According to PBEsol, C15 TaV2 (Fd-3m, cubic) has a density of states within about 0.2 eV of the Fermi level of 1.514 states/eV per atom, a shear modulus (Hill average) of 40.29 GPa, a Young's modulus (Hill average) of 113.7 GPa, an elastic constant C11 of 277.3 GPa, an elastic constant C12 of 180.1 GPa and an elastic constant C44 of 35.52 GPa. Experimentally, it has a shear modulus of 47.8 GPa (10 K, resonant ultrasound spectroscopy). Experimentally, TaV2 (alloy, Im-3m) has a Young's modulus of 143.8 GPa (295 K, resonant ultrasound spectroscopy).
According to HSE06, monoclinic AgZnGaS3 (Cm, monoclinic) (-1% biaxial strain in the (001) plane) has a lattice constant a of 12.86 Å, a lattice constant b of 3.783 Å, a lattice constant c of 5.730 Å, a density of 4.486 g/cm³, a mean distance to the nearest neighbour of 2.317 Å and a shortest distance from Zn to its first shell of neighbours of 2.301 Å.
At the HSE06 level, rhombohedral Zn4PbTe5 (R-3m, rhombohedral) shows a density of states within about 0.2 eV of the Fermi level of 0.178 states/eV per atom.
According to AM05, rhombohedral Cd6HgTe7 (R3m, rhombohedral) has a computed band gap of 0.4 eV.
According to PET-OMAD-S (machine-learned potential), triclinic TaV3Pd4 (P-1, triclinic) has a bulk modulus of 204 GPa.
According to revTPSS, rock-salt cadmium(II) oxide (-2% biaxial strain in the (001) plane) has a volume of 13 Å³ per atom. Measurements on unstrained CdO (Fm-3m) find a volume of 12.94 Å³/atom (diffraction).
At the PBEsol level, CePtIn2 (Cmcm) (remark: doubtful: the average over energy may be far from the value at the Fermi level itself, and can even change the other way) shows a density of states within about 0.2 eV of the Fermi level of 2.805 states/eV per atom.
At the HSE06+D3 level, monoclinic C4H4FN3O (P21/c, monoclinic) (at 6 GPa) shows a computed smallest direct gap of 4.350 eV.
According to HSE06, hexagonal gallium(III) phosphide (at 4 GPa) has a mean electron mass of 0.31 electron masses. Measurements on GaP (zincblende, F-43m) at ambient pressure find an electron mass of 0.35 m_e.
According to PBEsol, orthorhombic Ti3MoPb2 (Cmmm, orthorhombic) has a lowest optical phonon at the zone centre (negative if imaginary) of 79.00 cm⁻¹.
At the PBEsol level, tetragonal LaCoGeN (P4/nmm, tetragonal) shows an energy of formation of -0.9 eV per atom.
According to mBEEF, monoclinic CdAl4SbAs3Se (Pm, monoclinic) (+0.75% biaxial strain in the (100) plane) has a computed band gap of 1.4 eV.